DFT results

formula, symmetry, system, experimental value, theory, remark, result
As4P3Br3, -, "2D sheet, uniaxial strain of -2.4% parallel to the shortest primitive vector", -, HSE06@PBE, doubtful, ionisation energy 5.75 eV
Ni2RuCuAl2, #115, -, -, PW91, -, DOS near E_F (about ±0.2 eV) 0.825 states/eV per atom
Sn2ZrTiO4S2, #107, -, -, LDA, -, incompressibility 97 GPa
SrTiRu2Si2, #99, -, -, MACE-MPA-0 (machine-learned potential), -, atomic volume 20.1 A^3/atom
GaAlO3, #8, -, "GaAlO3 (alloy, R-3c): band gap 6.45 eV (film, XPS energy-loss onset)", vdW-DF-C09, -, calculated band-gap energy 2.86 eV
trigonal Te, #154, -, "highest zone-centre phonon 141.1 cm⁻¹ (hexagonal (trigonal) tellurium, Raman)", r²SCAN, without LO-TO splitting, highest Γ-point phonon frequency 142 cm-1
CdTi4P4S, #139, -, -, GGA-PBE, -, DOS near E_F (about ±0.2 eV) 0.758 states/eV per atom
Ir3RhAl4, #229, -, -, LDA, -, calculated band-gap energy 0.00 eV
TiSn3S4Se4, #8, [100] axis strained uniaxially by +1.5%, -, HSE, -, calculated band-gap energy 0.80 eV
YAl2N3, P3m1, -, -, PET-OMat-S (machine-learned potential), without LO-TO splitting, highest Γ-point phonon frequency 753 cm-1
NaLaSn2O6, #123, -, -, PBE+D3, doubtful, hole conductivity effective mass (directional harmonic mean) 2.323 m_e
hexagonal diamond Si, P63/mmc, +0.8% uniaxial strain along [0001], unstrained Si (phase not stated): hole mass 0.16 m_e (lowest hole mass), rSCAN, -, "hole conductivity effective mass (directional harmonic mean) 0.261 m_e; energy relative to the unstrained structure 0.854 meV atom⁻¹; uniaxial stress (+ tensile, − compressive) 1.709 GPa"
H2TaSbS6, #146, -, -, SevenNet-l3i5 (machine-learned potential), doubtful: it includes the strain energy of another functional's geometry, heat of formation -0.11 eV/atom
HfZrTiN3, #156, -, -, GGA-PBEsol, -, a 3.137 Å; unit cell dimension c 7.636 Å; theoretical density 9.176 g cm⁻³; mean nearest-neighbor separation 2.191 Å; minimum distance from Ti to its nearest neighbors 2.140 Å; distance from Ti to its farthest first-shell neighbor 2.184 Å
VW2, #69, -, -, LDA+SOC, -, DOS near E_F (about ±0.2 eV) 0.522 states/eV per atom; average band velocity magnitude at E_F 6.380 10⁵ m/s
Cd3Zn2S3Se2, #8, [001] axis strained uniaxially by +2.25%, -, GGA-PBEsol, -, m_e* 0.10 m_e
MnCl2, #12, shear strain of +4.5% between the [010] and [100] directions, -, LDA, -, total magnetic moment per atom 0.00 μB per atom
NiO, R-3m, -, "ordered moment 1.94 μB (for Ni, 2 K, neutron powder diffraction)", mBJ, -, maximum atom-resolved spin moment 1.717 Bohr magnetons
Sb2ClBr5, Amm2, -, -, GGA-PBE, doubtful: it includes the strain energy of another functional's geometry, heat of formation -0.71 eV/atom
In3B3P5As, P3m1, -2% uniaxial strain along [0001], -, GGA-PBE, -, atomic volume 18.7 A^3/atom
LaIr3Pb2, P6/mmm, -, -, r2SCAN+rVV10, -, atomic volume 21.0 A^3/atom
VTaSe4, #187, +1.6% (0001) biaxial strain, -, PBE+D3(BJ), -, DOS near E_F (about ±0.2 eV) 0.643 states/eV per atom; spin polarization around the Fermi energy -24.43 %; maximum atom-resolved spin moment 0.873 Bohr magnetons; energy relative to the unstrained structure 5.857 meV atom⁻¹; mean in-plane normal stress in the tension-positive convention 3.050 GPa
FeCo7, #187, +1.6% (0001) biaxial strain, -, GGA-PBEsol, -, DOS near E_F (about ±0.2 eV) 0.970 states/eV per atom; spin polarization around the Fermi energy -62.36 %; maximum atom-resolved spin moment 2.370 Bohr magnetons; mean in-plane normal stress in the tension-positive convention 7.663 GPa
WC-type MoP, -, [11-20] axis strained uniaxially by +1.6%, -, LDA+SOC, -, DOS near E_F (about ±0.2 eV) 0.428 states/eV per atom; average band velocity magnitude at E_F 5.748 10⁵ m/s